As measured, K6CdTe4 (P63mc) has a band gap of 2.51 eV (powder, optical). When K6CdTe4 (space group P63mc) is calculated with HSE06@PBE, the computed direct gap Eg,dir is 2.314 eV.